When LiNbO3-type magnesium metasilicate is calculated with MACE-MPA-0 (machine-learned potential), the elastic constant C44 is 120.2 GPa, the Poisson's ratio (Hill average) is 0.243, the longitudinal speed of sound in a polycrystal is 10.12 km/s, the transverse speed of sound in a polycrystal is 5.892 km/s and the elastic Debye temperature is 947.9 K. Experimentally, MgSiO3 (Pbca) has a Debye temperature of 732 K (single crystal, from elastic constants, mean sound speed from measured single-crystal elastic constants). Experimentally, MgSiO3 (orthorhombic) has a Poisson's ratio of 0.216 (single crystal, 298 K, Hill average from single-crystal elastic constants, Brillouin scattering). Experimentally, MgSiO3 (perovskite, Pnma) has a longitudinal speed of sound of 10.86 km/s (298 K, ultrasonic) and a transverse speed of sound of 6.69 km/s (298 K, isotropic average).

We ran PET-OMAD-S (machine-learned potential) on B2NP (R3m) and found that its elastic constant C44 is 177.7 GPa.

When InGaAlAs3 (#186) is calculated with DFT (PBEsol), the elastic constant C44 is 26.58 GPa, the Poisson's ratio (Hill average) is 0.278, the Vickers hardness (empirical estimate) is 5.073 GPa, the longitudinal speed of sound in a polycrystal is 4.707 km/s, the transverse speed of sound in a polycrystal is 2.610 km/s and the elastic Debye temperature is 298.1 K.

We ran PET-OMat-S (machine-learned potential) on wurtzite cadmium telluride (relaxed from Cmc2_1) and found that its elastic constant C44 is 10.91 GPa, its energy relative to the wurtzite structure is 0.00 meV/atom, its Poisson's ratio (Hill average) is 0.326, its longitudinal speed of sound in a polycrystal is 2.995 km/s, its transverse speed of sound in a polycrystal is 1.522 km/s and its elastic Debye temperature is 153.2 K. Experiment gives CdTe (zincblende, F-43m) a Poisson's ratio of 0.41, a longitudinal speed of sound of 3.4 km/s (300 K), a transverse speed of sound of 1.7 km/s (300 K) and a Debye temperature of 160 K (calorimetric, low-temperature limit).

When indium phosphide (#186) (using the InAs cell parameters) is calculated with DFT (PBE) (remark: doubtful), the elastic constant C44 is 23.23 GPa, the Poisson's ratio (Hill average) is 0.176, the longitudinal speed of sound in a polycrystal is 4.095 km/s, the transverse speed of sound in a polycrystal is 2.567 km/s and the elastic Debye temperature is 271.9 K. Experiment gives InP (zincblende, F-43m) a Poisson's ratio of 0.369 (single crystal, 300 K, stress and transverse strain within {111} plane, from measured elastic constants, ultrasonic wave velocities). Experiment gives unstrained InP (F-43m) a Debye temperature of 321 K. Experiment gives unstrained InP (zincblende, F-43m) a longitudinal speed of sound of 5.13 km/s (300 K) and a transverse speed of sound of 3.1 km/s (300 K).

When HgZnSe2 (#156) (ordered, space group P3m1, 38% unlike pairs) is calculated with Stillinger-Weber (force field), the elastic constant C44 is 17.84 GPa, the highest zone-centre vibration of the computed cell is 320.9 cm⁻¹ and the energy relative to the P3m1 order with 25% unlike pairs is 0.002 meV/atom.

When wurtzite cadmium oxide is calculated with DFT (PBEsol), the elastic constant C44 is 17.89 GPa, the Poisson's ratio (Hill average) is 0.425, the longitudinal speed of sound in a polycrystal is 4.357 km/s, the transverse speed of sound in a polycrystal is 1.576 km/s and the elastic Debye temperature is 210.2 K. When CdO (NaCl structure, Fm-3m) is measured, the Debye temperature is 255 K (diffraction, neutral-atom scattering factors, X-ray Debye-Waller factors).

We ran DFT-LDA on Sn (P63/mmc) and found that its elastic constant C44 is 23.73 GPa, its Poisson's ratio (Hill average) is 0.248, its Vickers hardness (empirical estimate) is 4.202 GPa, its longitudinal speed of sound in a polycrystal is 3.725 km/s, its transverse speed of sound in a polycrystal is 2.156 km/s and its elastic Debye temperature is 222.3 K. Measurements on Sn (I41/amd) find a transverse speed of sound of 1594 m/s, or 1.594 km/s (293 K) and a Debye temperature of 200 K (compiled low-temperature limit). Measurements on Sn (bct, I41/amd) find a Vickers hardness of 5 kgf/mm² (annealed). Measurements on Sn (phase not stated) find a longitudinal speed of sound of 3.32 km/s (bulk (plate) velocity). Measurements on Sn (tetragonal, I41/amd) find a Poisson's ratio of 0.33 (298 K).

We ran r2SCAN+D4 on MgHgO2 (#156) and found that its elastic constant C44 is 5.31 GPa, its transverse speed of sound in a polycrystal is 1.318 km/s and its elastic Debye temperature is 184.6 K.

When Sn3Ge2Pb (#156) is calculated with PET-OMat-S (machine-learned potential), the elastic constant C44 is 16.50 GPa, the Poisson's ratio (Hill average) is 0.305, the longitudinal speed of sound in a polycrystal is 3.150 km/s, the transverse speed of sound in a polycrystal is 1.668 km/s and the elastic Debye temperature is 172.0 K.

When Ba3Fe2O5Se (#123) is calculated with MACE-MPA-0 (machine-learned potential), the elastic constant C44 is 23.86 GPa, the Poisson's ratio (Hill average) is 0.314, the longitudinal speed of sound in a polycrystal is 4.733 km/s, the transverse speed of sound in a polycrystal is 2.463 km/s and the elastic Debye temperature is 314.7 K.

When HfSi5N8 (#82) is calculated with PET-MAD-S 1.6 (machine-learned potential), the elastic constant C44 is 138.4 GPa.

When Sn2TeS (P4/mmm) is calculated with SevenNet-l3i5 (machine-learned potential), the elastic constant C44 is 11.77 GPa, the Poisson's ratio (Hill average) is 0.307, the longitudinal speed of sound in a polycrystal is 3.608 km/s, the transverse speed of sound in a polycrystal is 1.903 km/s and the elastic Debye temperature is 206.6 K.

We ran DFT (PBE) on NaAgSe (#139) and found that its elastic constant C44 is -0.37 GPa.

We ran SevenNet-l3i5 (machine-learned potential) on La4FeCo3Si4 (#121) and found that its elastic constant C44 is 22.15 GPa.

When La2FeAlO6 (#123) is calculated with CHGNet 0.3.0 (machine-learned potential), the elastic constant C44 is 79.93 GPa, the Poisson's ratio (Hill average) is 0.295, the longitudinal speed of sound in a polycrystal is 6.418 km/s, the transverse speed of sound in a polycrystal is 3.459 km/s and the elastic Debye temperature is 507.1 K.

We ran PET-OMat-S (machine-learned potential) on InGaAlSb3 (P63mc) and found that its elastic constant C44 is 19.71 GPa, its Poisson's ratio (Hill average) is 0.270, its Vickers hardness (empirical estimate) is 3.492 GPa, its longitudinal speed of sound in a polycrystal is 3.849 km/s, its transverse speed of sound in a polycrystal is 2.161 km/s and its elastic Debye temperature is 225.0 K.

When LaCd2Ge2 (#164) is calculated with PET-OMat-S (machine-learned potential), the elastic constant C44 is 10.53 GPa, the Poisson's ratio (Hill average) is 0.353, the longitudinal speed of sound in a polycrystal is 3.458 km/s, the transverse speed of sound in a polycrystal is 1.649 km/s and the elastic Debye temperature is 187.8 K.

We ran GFN1-xTB (tight binding) on LiW6Se8 (#148) and found that its elastic constant C44 is 33.61 GPa, its Poisson's ratio (Hill average) is 0.329, its longitudinal speed of sound in a polycrystal is 3.075 km/s, its transverse speed of sound in a polycrystal is 1.553 km/s and its elastic Debye temperature is 192.3 K.

When Ga3Al4P4As3 (#160) is calculated with MACE-MPA-0 (machine-learned potential), the elastic constant C44 is 35.60 GPa, the Poisson's ratio (Hill average) is 0.294, the Vickers hardness (empirical estimate) is 6.117 GPa, the longitudinal speed of sound in a polycrystal is 6.204 km/s, the transverse speed of sound in a polycrystal is 3.350 km/s and the elastic Debye temperature is 398.0 K.

When Ti3TaNb4Ru8 (P4mm) is calculated with PET-OMat-S (machine-learned potential), the elastic constant C44 is 75.96 GPa, the Poisson's ratio (Hill average) is 0.342, the longitudinal speed of sound in a polycrystal is 5.625 km/s, the transverse speed of sound in a polycrystal is 2.759 km/s and the elastic Debye temperature is 369.7 K.

We ran r2SCAN+D3(BJ) on In2AsSb (P-4m2) and found that its elastic constant C44 is 31.80 GPa, its Poisson's ratio (Hill average) is 0.296, its Vickers hardness (empirical estimate) is 3.679 GPa, its longitudinal speed of sound in a polycrystal is 3.861 km/s, its transverse speed of sound in a polycrystal is 2.077 km/s and its elastic Debye temperature is 219.0 K.

We ran DFT (PBEsol) on Cs2CuBiF6 (#123) and found that its elastic constant C44 is 11.75 GPa, its Poisson's ratio (Hill average) is 0.287, its longitudinal speed of sound in a polycrystal is 3.063 km/s, its transverse speed of sound in a polycrystal is 1.673 km/s and its elastic Debye temperature is 204.8 K.

We ran PET-OMat-S (machine-learned potential) on Ru4GeSi (P-6) and found that its elastic constant C44 is 111.6 GPa.

We ran rev-vdW-DF2 on body-centered cubic lithium and found that its elastic constant C44 is 11.58 GPa and its Poisson's ratio (Hill average) is 0.330. As measured, it has a C44 of 8.78 GPa (bcc, single crystal, 298 K) and a Poisson's ratio of 0.359 (bcc).

When Li2NbOsN6 (R-3) is calculated with MACE-MPA-0 (machine-learned potential), the elastic constant C44 is 59.21 GPa.

When Mg3Hg2ZnTe6 (#156) is calculated with PET-MAD-S 1.6 (machine-learned potential), the elastic constant C44 is 9.24 GPa.

We ran PET-MAD-S 1.6 (machine-learned potential) on zinc germanium nitride (#160) (using the ZnSiN2 cell parameters) and found that its elastic constant C44 is 75.92 GPa.

When ZnHg3SeTe3 (P4/mmm) is calculated with MACE-MPA-0 (machine-learned potential), the elastic constant C44 is 13.97 GPa.

We ran SevenNet-l3i5 (machine-learned potential) on ZrMoN2 (#164) and found that its elastic constant C44 is 110.3 GPa, its Poisson's ratio (Hill average) is 0.380, its longitudinal speed of sound in a polycrystal is 7.586 km/s, its transverse speed of sound in a polycrystal is 3.343 km/s and its elastic Debye temperature is 499.0 K.

We ran PET-OMat-S (machine-learned potential) on Hf3CN (R-3) and found that its elastic constant C44 is 105.8 GPa.

When Mg2SnSiN4 (I-4) is calculated with PET-OMAD-S+D3(BJ) (machine-learned potential), the elastic constant C44 is 113.8 GPa, the Poisson's ratio (Hill average) is 0.319, the longitudinal speed of sound in a polycrystal is 7.404 km/s, the transverse speed of sound in a polycrystal is 3.818 km/s and the elastic Debye temperature is 556.1 K.